Computed values

CoSi (space group Fm-3m, #225) by DFT-PBE => DOS within ~0.2 eV of EF 0.757 states/eV per atom, Fermi-surface average of vF 4.268 10⁵ m/s, energy relative to the P213 phase 702.1 meV atom⁻¹
Cr3Pt (space group P63/mmc, #194) by DFT-r2SCAN => DOS within ~0.2 eV of EF 0.989 states/eV per atom, energy relative to the Pm-3n phase 3.750 meV atom⁻¹
LuTiTeO6 (space group P312, #149) by revPBE => DOS within ~0.2 eV of EF 0.494 states/eV per atom
HfZrAlN3 (space group P3m1, #156) by DFT-r2SCAN => DOS within ~0.2 eV of EF 0.147 states/eV per atom
NiAs-type PtSn by rev-vdW-DF2 => DOS within ~0.2 eV of EF 0.398 states/eV per atom, Fermi-surface average of vF 9.435 10⁵ m/s
SrFeO2 (space group P4/mmm, #123), in the unit cell of CaFeO2 by DFT-PBE => DOS within ~0.2 eV of EF 0.441 states/eV per atom, Fermi-surface average of vF 3.614 10⁵ m/s, spin polarisation in the vicinity of the Fermi level -62.58 %, highest spin magnetic moment among all atomic sites 2.653 μB [experiment: unstrained SrFeO2 (P4/mmm): ordered moment 3.6 μB (for Fe, 10 K, neutron powder diffraction)]
ZrNb3WC5 (space group R3m, #160) by DFT-PBEsol => DOS within ~0.2 eV of EF 0.315 states/eV per atom
ZrTa2N3 (space group I4/mmm) by r2SCAN+D3(BJ)+SOC => DOS within ~0.2 eV of EF 0.358 states/eV per atom
PdCo3 (space group Pm-3m) by WC => DOS within ~0.2 eV of EF 1.111 states/eV per atom, Fermi-surface average of vF 3.242 10⁵ m/s, spin polarisation in the vicinity of the Fermi level -72.66 %, highest spin magnetic moment among all atomic sites 1.772 μB
Li6CuZn (space group P-6m2, #187) by optB88-vdW => DOS within ~0.2 eV of EF 0.412 states/eV per atom
CuZnO2 (space group P3m1, #156) by PBE+D3(BJ) => DOS within ~0.2 eV of EF 0.644 states/eV per atom, Fermi-surface average of vF 2.215 10⁵ m/s
PdCu2 (space group P-3m1, #164) by PW91 => DOS within ~0.2 eV of EF 0.408 states/eV per atom, Fermi-surface average of vF 7.247 10⁵ m/s